DFT (LDA) run on Cd₄Fe₃Ru in P4/mmm finished: electronic density of states near the Fermi level (within about 0.2 eV) = 0.914 states/eV per atom, spin polarisation of the electronic states near the Fermi level = -62.10 %, largest local spin magnetic moment μ_spin = 2.475 Bohr magnetons
DFT-PBEsol run on AgCu₂GaTe₄ in I-42m finished: electronic density of states near the Fermi level (within about 0.2 eV) = 0.582 states/eV per atom
DFT-r2SCAN run on InLa₂MgNi in P4/mmm finished: electronic density of states near the Fermi level (within about 0.2 eV) = 0.777 states/eV per atom
AM05 run on FeInNZn₂ in P4/mmm (remark: not the ground state) finished: electronic density of states near the Fermi level (within about 0.2 eV) = 0.522 states/eV per atom, spin polarisation of the electronic states near the Fermi level = 14.64 %, largest local spin magnetic moment μ_spin = 0.690 Bohr magnetons
DFT (LDA) run on Al₃Hf₃PdPt₂ in P-62m finished: electronic density of states near the Fermi level (within about 0.2 eV) = 0.297 states/eV per atom
DFT-r2SCAN run on AgAlCu₄ in C2/m finished: electronic density of states near the Fermi level (within about 0.2 eV) = 0.288 states/eV per atom, isotropic shear modulus μ (Hill approximation) = 39.14 GPa, aggregate Young's modulus Y (VRH) = 107.5 GPa, polycrystalline Poisson's ratio ν (Hill average) = 0.373, longitudinal wave velocity of the polycrystalline aggregate = 4.817 km s⁻¹, isotropic aggregate V_S = 2.165 km s⁻¹
r2SCAN-L run on Al₄Au₃GeLa₂ in P-4m2, under uniaxial strain of -3% in the [100] direction, other dimensions fixed finished: electronic density of states near the Fermi level (within about 0.2 eV) = 0.373 states/eV per atom
optPBE-vdW run on FeNi₃ in P6₃/mmc finished: electronic density of states near the Fermi level (within about 0.2 eV) = 0.823 states/eV per atom, spin polarisation of the electronic states near the Fermi level = -61.95 %, largest local spin magnetic moment μ_spin = 2.747 Bohr magnetons [expt.: FeNi3 (Pm-3m): ordered moment 2.75 μB (for Fe, neutron diffraction)]
DFT-r2SCAN run on PtNi2Ge4 in R-3m, -1.2% biaxial strain in the (0001) plane finished: electronic density of states near the Fermi level (within about 0.2 eV) = 0.319 states/eV per atom, energy relative to the unstrained structure = 3.925 meV atom⁻¹, average in-plane stress (tensile positive) = -3.529 GPa
DFT-HSE06 run on Ca2RuCoSn4 in Amm2 finished: electronic density of states near the Fermi level (within about 0.2 eV) = 0.408 states/eV per atom
DFT-HSE06 run on Zr3Au in P4/mmm finished: electronic density of states near the Fermi level (within about 0.2 eV) = 0.531 states/eV per atom, Fermi-surface average of v_F = 3.845 10⁵ m/s
vdW-DF-C09 run on Se₄V₅ in I4/m finished: electronic density of states near the Fermi level (within about 0.2 eV) = 0.765 states/eV per atom
DFT-PBEsol run on Mn2Pt3 in I4/mmm (remark: not the ground state) finished: electronic density of states near the Fermi level (within about 0.2 eV) = 0.847 states/eV per atom, spin polarisation of the electronic states near the Fermi level = 24.08 %, largest local spin magnetic moment μ_spin = 3.583 Bohr magnetons
MN15-L run on Al₂CuIr in Cmme, pressure: 1.5 GPa finished: electronic density of states near the Fermi level (within about 0.2 eV) = 0.074 states/eV per atom
DFT-r2SCAN run on CPbSiSn in Pmm2 finished: electronic density of states near the Fermi level (within about 0.2 eV) = 0.266 states/eV per atom
N12 run on AlCHf₂ MAX phase finished: electronic density of states near the Fermi level (within about 0.2 eV) = 0.268 states/eV per atom, isotropic shear modulus μ (Hill approximation) = 110.7 GPa, aggregate Young's modulus Y (VRH) = 267.6 GPa, C11 = 322.6 GPa, C12 = 73.52 GPa, C13 = 81.05 GPa
DFT-r2SCAN run on YSi2 in Cmcm finished: electronic density of states near the Fermi level (within about 0.2 eV) = 0.440 states/eV per atom
DFT (LDA) run on AlYZn in P6₃/mmc (remark: doubtful: the average over energy may be far from the value at the Fermi level itself, and can even change the other way) finished: electronic density of states near the Fermi level (within about 0.2 eV) = 0.602 states/eV per atom
DFT-PBEsol run on C₄MoNb₃ in I4/mmm finished: electronic density of states near the Fermi level (within about 0.2 eV) = 0.419 states/eV per atom, isotropic shear modulus μ (Hill approximation) = 206.9 GPa, aggregate Young's modulus Y (VRH) = 513.4 GPa, C11 = 709.4 GPa, C12 = 147.6 GPa, C13 = 132.9 GPa
v2-sregTM run on AlGaZr₆ in P-6m2 finished: electronic density of states near the Fermi level (within about 0.2 eV) = 0.845 states/eV per atom
OFR2 run on B2 MnNi in Pm-3m, (001) in-plane biaxial strain of +0.5% finished: electronic density of states near the Fermi level (within about 0.2 eV) = 0.699 states/eV per atom, Fermi-surface average of v_F = 3.374 10⁵ m/s, spin polarisation of the electronic states near the Fermi level = -57.55 %, largest local spin magnetic moment μ_spin = 3.607 Bohr magnetons, energy relative to the unstrained structure = -0.807 meV atom⁻¹, average in-plane stress (tensile positive) = -0.853 GPa
DFT-PBEsol run on Cu₂STe in Cmc2₁, constrained to the Ag₂TeS lattice (remark: doubtful: a control may not isolate what it is meant to, or may not be quite as described) finished: electronic density of states near the Fermi level (within about 0.2 eV) = 0.250 states/eV per atom
AM05 run on UNiBi2 in P4/nmm (remark: not the ground state) finished: electronic density of states near the Fermi level (within about 0.2 eV) = 2.289 states/eV per atom, spin polarisation of the electronic states near the Fermi level = 79.98 %, largest local spin magnetic moment μ_spin = 1.862 Bohr magnetons
DFT (LDA) run on CPb₂Si in R3m, pressure: 1.5 GPa finished: electronic density of states near the Fermi level (within about 0.2 eV) = 0.301 states/eV per atom